First-principles data

crystal & space group & case & theory & result & observed \\
\hline
HgAgSbSe3 & Cmc21 & - & r²SCAN+rVV10 & volume 26.1 Å³/atom & - \\
CrAsTe3 & C2/m & - & r²SCAN+rVV10 & volume 27.3 Å³/atom & - \\
cobalt titanium oxide (Co3TiO5) & C2 & - & r²SCAN+U & volume 10.3 Å³/atom & - \\
Pd2MnIn & I4/mmm & - & DFT (PBE) & volume 16.5 Å³/atom & - \\
caesium hydrogen sulfate & P21 & - & an optimally tuned hybrid (PBE-based) & tuned share of exact exchange at short range 41.9 %; spread of the Wannier function that it's tuned on 2.86 Å² & - \\
Fe2V3Ge3B & P63/mcm & - & DFT (PBEsol) & calculated band gap 0.00 eV & - \\
dilithium trisulfide & Cmcm & - & r²SCAN+rVV10 & formation energy -0.79 eV/atom & - \\
rubidium sodium platinum arsenide (RbNaPtAs2) & Pbcm & - & DFT (r2SCAN) & net magnetic moment 0.00 μB/atom & - \\
PtBrCl & P-1 & compare: mixture & RPBE & band gap in RPBE 1.01 eV & - \\
Au4In intermetallic & P21/m & - & DFT (r2SCAN) & bulk modulus 134 GPa & - \\
Bi4CdSe7 & P-3m1 & - & hybrid DFT (HSE06) & calculated band gap 0.73 eV & - \\
Mn2OsPt3Zn2 intermetallic & P4/mmm & - & DFT (r2SCAN) & density 14.98 g/cm³; cohesive energy 4.80 eV/atom; states at Fermi level 0.543 per eV per atom & - \\
thallium tantalum chloride (TlTaCl6) & P-31c & - & DFT (PBE) & density 3.19 g/cm³; energy above competing phases 5 meV/atom; cohesive energy 3.70 eV/atom & - \\
lithium manganese oxide (Li5Mn4O10) & P1 & metal: Li, role: cathode, start: crystal & r²SCAN+U & capacity for Li down to 1.5 V 194 mAh/g; change of volume with Li down to 1.5 V 18 % & - \\
barium silver oxide (BaAgO2) & P4/mmm & - & DFT (PBEsol) & net magnetic moment 0.00 μB/atom & - \\
Cs2PoTeO6 & Fm-3m & - & r²SCAN+rVV10 & shear modulus 82.4 GPa; Young's modulus 205 GPa & - \\
calcium thulium selenide (CaTm2Se4) & P2/m & - & r²SCAN+rVV10 & formation energy -2.20 eV/atom & - \\
FrTlSn2Po6 & P1 & - & DFT (r2SCAN) & net magnetic moment 0.00 μB/atom & - \\
MnCo2B & I-4 & - & DFT (r2SCAN) & calculated band gap 0.00 eV & - \\
strontium indium niobium oxide (Sr2InNbO6) & P21/c & - & DFT (r2SCAN) & density 5.92 g/cm³; energy above competing phases -33 meV/atom; cohesive energy 5.85 eV/atom & - \\
V4Co2Ni3Si3 & Amm2 & - & DFT (r2SCAN) & bulk modulus 205 GPa & - \\
Cu3PSeS3 & P21 & - & DD-r²SCANH with spin-orbit coupling & calculated band gap 1.81 eV & Cu3PSeS3 (Pmn21): band gap 2.06 eV (photoelectrochemical analysis) \\
KIrSn4 & I4/mcm & - & DFT (r2SCAN) & net magnetic moment 0.00 μB/atom & - \\
Cs2Mn3S4 & Ibam & - & r²SCAN+rVV10 & formation energy -1.34 eV/atom & - \\